CsIOF4 (Pnma): theory against experiment

### Volume
| source | value | notes |
|---|---|---|
| DFT-r2SCAN | 20.54 Å³/atom | calculated |
| r²SCAN+rVV10 | 19.38 Å³/atom | calculated |
| lab | 20.71 Å³/atom | diffraction |